Simulation summary

Ti5O13S [P-1] by HSE06 → enthalpy of formation -2.75 eV atom⁻¹
In4Pd3Mg [Im-3m] by r2SCAN+rVV10 → bulk modulus 109 GPa
Sc4Ca3O8(027) [Cmcm] by r2SCAN → surface energy 1.16 J m⁻²
ZrNH [F-43m] by r2SCAN (remark: or more) → separation ΔE between the top valence band and the next lower band at the hole band edge 3.00 eV, minimum splitting between the top two valence bands near the VBM 3.00 eV
AuAg2Na3S3 [Fddd] by r2SCANh → magnetic moment per atom 0.00 μB/atom
Ga2ZnPt2Ge [Pnma] by r2SCAN, for the best-conducting or the mean polarisation (remark: above a zero of ε1 at 2.89 eV that is too damped to count) → lowest plasmon energy (best-conducting or mean polarization) 15.12 eV
AlBa2RbTe4 [Pnma] by r2SCAN+rVV10 → magnetic moment per atom 0.00 μB/atom
Zr3SiC2 [P63/mmc], no spin by r2SCAN → volume per atom 15.2 Å³/atom
Ti8NiSr18O36 [C2/m] by r2SCAN → static dielectric constant κ 44.0
W2B [P42/mnm] by r2SCAN, with independent particles → 365 nm k value of the film 2.57, n (film, λ = 365 nm) 2.75
AlFeN2 [P-4m2] by Boltzmann equation in r2SCAN → off-diagonal share of the lattice thermal conductivity at room temperature from r2SCAN Boltzmann transport 0.11 %, average phonon linewidth-to-frequency ratio at room temperature from the Boltzmann transport equation with r2SCAN 0.31 %
Bi2LaTe4I [P3m1] by optB86b-vdW → volume per atom 37.9 Å³/atom
Ti5Sc2O13 [C2/c] by Meep, on r2SCAN with the gap of HSE06 → zone efficiency of a planar lens at 365 nm 83 %
CdAu6Y2(100) [Fmmm] by r2SCAN → work function 3.91 eV
ordered Mg0.2Cd0.8Se [I-4] by r2SCAN+rVV10 → volume per atom 27.9 Å³/atom
SbAs [Pnma] by HSE06 → theoretical Eg 0.11 eV; vs measured: SbAs (R3m): band gap = 0 eV (metallic, no gap)
ZrTe [P4/nmm] by r2SCAN+D4 → magnetic moment per atom 0.00 μB/atom
AlGaIn2SiTe4 [P1], temperature: 600, bands: hse06, carriers: holes, doping: 19 by r2SCAN's bands fitted to HSE06's (with spin-orbit coupling) → Eg of the adopted band structure in HSE06 with spin-orbit interaction 1.70 eV
KSbO(OH)4 [P4/m] by r2SCAN → theoretical Eg 2.79 eV
BeHgTe2 [Pna21] by HSE06 → theoretical Eg 1.89 eV
Cu7Ge2 [P-62m] by r2SCAN → plasma frequency anisotropy ωp,mid/ωp,max along the principal axes 0.98, solar absorptance of a flat surface 26 %, luminous transmittance in daylight (10 nm film) 25 %, plasmonic quality factor −ε1/ε2 at 633 nm 0.67, reflectivity at 633 nm 65 %, difference in reflectivity between polarization directions at a wavelength of 633 nm 21 points
KFePtO4 [P-1] by r2SCAN+U → enthalpy of formation -1.39 eV atom⁻¹
ordered PtHg0.25Zn0.75(001) [P4/nmm] by r2SCAN → surface energy 0.28 J m⁻²
In2SnSe3 [P3m1] by r2SCAN → magnetic moment per atom 0.00 μB/atom
BiLaTe3 [R3m] by optB86b-vdW (remark: with spin-orbit coupling) → formation energy ΔEcp relative to the most competing phases 122 meV/atom
PdBe3Te4 [P-4m2], temperature: 300 by HSE06 → lattice contribution to the thermal conductivity at room temperature, maximum over all directions (Boltzmann transport, HSE06) 30.52 W/(m K), κL,avg (300 K, isotopically pure, BTE, HSE06) 27.74 W/(m K), proportion of heat-carrying phonon scattering due to 4-phonon interactions at room temperature (Peierls-Boltzmann equation, HSE06 hybrid functional) 7.8 %, phonon mean-free-path at a normalised accumulated thermal conductivity of 0.5 at room temperature (Peierls–Boltzmann equation, HSE06) 89.3 nm, 300 K lattice thermal conductivity (LTC) along a from the Peierls–Boltzmann equation using HSE06 30.52 W/(m K), phononic thermal conductivity κph parallel to the crystallographic b axis at room temperature from the BTE at the HSE06 level 30.52 W/(m K)
IrSr3O6(100) [P21/c] by r2SCAN (remark: perhaps lowered by a distortion) → surface energy 1.08 J m⁻²
MoBeO4 [P3121] by DD-r2SCANH with spin-orbit coupling → theoretical Eg 7.38 eV
Ti2InC [R-3m], spin-orbit: if heavy by phonons alone in r2SCAN, at 300 K → phonon contribution to the electrical resistivity at room temperature at the r2SCAN level, with any spin-orbit coupling (SOC) correction included 13.92 μΩ·cm, electron MFP at room temperature (r²SCAN, incl. SOC correction if any) 14.4 nm
SnPtO3 [R-3] by r2SCAN+rVV10 → density ρ 7.74 g/cm³, formation energy ΔEcp relative to the most competing phases 447 meV/atom, atomisation energy per atom 4.56 eV atom⁻¹
Ge11S14 [Amm2] by r2SCAN+D4 → theoretical Kane energy at the minimum direct band gap 1.54 eV
Hf4LiTe8 [C2/m] by r2SCAN+rVV10 → density ρ 7.66 g/cm³, formation energy ΔEcp relative to the most competing phases -2 meV/atom, atomisation energy per atom 4.73 eV atom⁻¹, Fermi-level density of states 0.32 per eV per atom